Within r²SCAN, Li2S (space group Pnma) is found to have a volume of 14.4 Å³ per atom. Experimentally, Li2S (Fm-3m) has a volume of 15.62 Å³/atom (diffraction). The (100) surface plane of Pb3SSeTe (space group C2/m) (13.0 Å film) was studied in GGA-PBEsol, where its ionization energy equals 4.42 eV. Within GGA-PBEsol, a neutral cobalt antisite on the silicon site (Co_Si) in Co6BSi2 (space group P-62m) (27-atom cell) is found to have a density of states within about 0.4 eV of the Fermi level of 1.100 states/eV per atom, a spin polarisation near the Fermi level of -40.06 %, a net spin moment of the cell of 16.15 μB and a largest spin moment on one atom of 1.370 μB. The neutral nitrogen vacancy (V_N) (site 1 of 2) in Al3NAsSb (space group Cm) (36-atom cell) was studied in vdW-DF2, where its density of states within about 0.4 eV of the Fermi level equals 0.182 states/eV per atom. Within r²SCAN, the (100) surface of NaMg2InSe4 (space group I-42m) (12.5 Å film) is found to have a surface energy of 0.63 J/m². Within BEEF-vdW, the (10-10) surface plane of CoCuSn6 (space group R-3) (8.8 Å film) (remark: doubtful: it includes the strain energy of another functional's geometry) is found to have a surface energy of 0.55 J/m². Within r²SCAN, the (11-20) surface plane of chromium dinitride (space group P-6m2) (5.4 Å film) (remark: doubtful) is found to have a mean distance to the nearest neighbour of 1.502 Å, a distance between the film's outermost nuclei of 4.152 Å and a shortest distance between two atoms of 1.236 Å. A neutral Se-on-Sc antisite (next to 4 As and 2 Se) in Sc2AsSe (space group P4/mmm) (32-atom cell) was studied in HSE, where its density of states within about 0.4 eV of the Fermi level equals 0.319 states/eV per atom. Within r²SCAN, PtPd3Te8 (space group C2/m) is found to have a density of states within about 0.4 eV of the Fermi level of 0.429 states/eV per atom. Within GGA-PBEsol, the (11-20) surface plane of TaNbCN (space group P3m1) (6.0 Å film) is found to have a work function of 4.26 eV. Within GGA-PBEsol, Pr substituting for La in La3BiO6 (space group R-3) (1 in 12) (remark: doubtful) is found to have a calculated gap between filled and empty levels of 0.174 eV. Within MACE-MPA-0 (machine-learned potential), Au2Ag3 (space group Immm) is found to have a shear modulus (Hill average) of 26.50 GPa, a Young's modulus (Hill average) of 72.93 GPa, a Poisson's ratio (Hill average) of 0.376, a longitudinal speed of sound in a polycrystal of 3.174 km/s, a transverse speed of sound in a polycrystal of 1.414 km/s and an elastic Debye temperature of 181.3 K. The (11-20) surface of In4PSb3 (space group R3m) (6.7 Å film) was studied in r²SCAN+D3(BJ), where its electron affinity equals 4.39 eV. Within GGA-PBEsol, the (11-20) surface of MgHg2ZnTe4 (space group R3m) (9.0 Å film) is found to have an ionization energy of 5.18 eV. Within MS0, the neutral arsenic vacancy (V_As) (site 2 of 3) in Ga3Al4As7 (space group R3) (28-atom cell, from the pure elements) (remark: doubtful: it includes the strain energy of another functional's geometry) is found to have a formation energy of 4.24 eV. Within mBEEF, antimony-site tin (Sn_Sb) in K2CaCdSb2 (space group P-4m2) (1 in 8) is found to have a calculated gap between filled and empty levels of 0.192 eV. Within BLYP, the (100) surface plane of PdCu3 (space group I4/mmm) (3.7 Å film) (remark: doubtful: the k-mesh, or the interpolation on it, may be too coarse) is found to have a work function of 4.49 eV. Within rVV10+SOC, the (001) surface plane of orthorhombic UB2C (4.1 Å film) is found to have a density of states within about 0.2 eV of the Fermi level of 1.652 states/eV per atom. The (100) surface plane of In3Sn (space group I4/mmm) (7.0 Å film) was studied in HISS (remark: doubtful: it includes the strain energy of another functional's geometry), where its surface energy equals 0.40 J/m². A 2D form of titanium dichloride (space group Fmm2) (2 layers) was studied in HSE06+D3, where its mean distance to the nearest neighbour equals 2.437 Å, its height between the outermost atoms equals 9.624 Å and its mean spacing of the layers equals 6.472 Å. Within GGA-PBEsol, cobalt-site vanadium in L21 TiCo2Al (1 in 16) is found to have a substitution energy of 1.53 eV. A 2D form of WMoS4 (space group Pc) (1 layer) was studied in r²SCAN+D3(BJ), where its cleavage energy equals 0.45 J/m². Ni4Pt4Cu (space group I4/mmm) was studied in SOGGA, where its calculated band gap equals 0.00 eV. Within GGA-PBEsol, silver-site cobalt (Co_Ag) in AgAuTe (space group C2/m) (1 in 8) is found to have a lattice constant a of 7.366 Å, a lattice constant b of 5.825 Å, a lattice constant c of 6.216 Å, a mean distance from the doped site to its 8 nearest neighbours of 2.784 Å and a change in volume per atom of -6.096 %. Titanium-site cadmium (Cd_Ti) in a sheet of TiZrTaSe6 (1 in 4) was studied in optPBE-vdW (remark: doubtful: it includes the strain energy of another functional's geometry), where its substitution energy equals 2.86 eV. A sheet of VSCl (space group C2/m) (1 layer) was studied in PBEsol+SOC, where its magnetic moment equals 0.66 μB per atom. A neutral Fe-on-Rh antisite in Ca3RhFeO6 (space group R-3c) (44-atom cell) was studied in r²SCAN, where its net spin moment of the cell equals 25 μB and its largest spin moment on one atom equals 3.972 μB. Within r²SCAN, phosphorus-site silicon (Si_P) in FePS (space group P21/c) (25% Si) is found to have a lattice constant a of 5.544 Å, a lattice constant b of 5.526 Å, a lattice constant c of 5.570 Å, a mean distance from the doped site to its 4 nearest neighbours of 2.299 Å and a change in volume per atom of 1.890 %. Within r²SCAN, the neutral copper vacancy (V_Cu) (site 1 of 2) in Cu2InAlS2Se2 (space group C2) (32-atom cell) is found to have a mean outward shift of the defect site's first shell of neighbours of -0.054 Å and a largest shift of a host atom of 0.107 Å. Within PET-OMat-S+D3(BJ) (machine-learned potential), Cu substituting for Zn (site 4 of 4) in Mg4Zn4S5Se3 (space group P3m1) (1 in 12) is found to have a substitution energy of 1.52 eV. Within GGA-PBEsol, the (311) surface plane of fluorite-type AuIn2 (7.9 Å film) is found to have a density of states within about 0.2 eV of the Fermi level of 0.472 states/eV per atom. A 2D form of TaBSe (space group R-3m) (2 layers) was studied in HSE06+D3(BJ), where its work function equals 4.79 eV.